{"formula": "GaAl3As4", "sg": "Pm, monoclinic", "case": "neutral oxygen at an interstitial site, supercell size: 32 atoms", "xc": "DFT (PBE)", "largest shift of a host atom [Å]": 0.544}
{"formula": "α-cristobalite-like CO2", "sg": "P41212", "case": "(100) surface, 8.2 Å film", "xc": "HSE06@PBE", "calculated smallest direct gap [eV]": 7.337}
{"formula": "Ni2Al5", "sg": "C2/m, monoclinic", "case": "neutral missing aluminum atom (next to 10 Al and 2 Ni), 28-atom cell, Ni-rich growth conditions", "xc": "DFT (PBEsol)", "defect formation energy [eV]": 0.5}
{"formula": "PtPd5Si3", "sg": "Amm2, orthorhombic", "case": "neutral platinum-on-silicon antisite (next to 7 Pd and 2 Pt), 36-atom cell, chemical potentials of the pure elements", "xc": "PET-OMAD-S (machine-learned potential)", "defect formation energy [eV]": 3.7}
{"formula": "MoSeTe", "sg": "P3m1, trigonal", "case": "sheet, 4 layers thick", "xc": "rev-vdW-DF2", "mean distance to the nearest neighbour [Å]": 2.610, "height between the outermost atoms [Å]": 23.63, "mean spacing of the layers [Å]": 6.686}
{"formula": "Ga3NAs2(100) slab", "sg": "I-4m2, tetragonal", "case": "3.8 Å thick", "xc": "PET-OMat-S (machine-learned potential)", "surface energy [J/m2]": 0.3}
{"formula": "Ge2P2Te", "sg": "P-3m1", "xc": "DFT-LDA", "remark": "doubtful: it includes the strain energy of another functional's geometry", "energy of formation [eV/atom]": 0.1}
{"formula": "C15 ScIr2", "sg": "Fd-3m", "xc": "DFT (PBEsol)", "lattice constant a [Å]": 7.324, "experiment": "a = 7.348 Å (diffraction)"}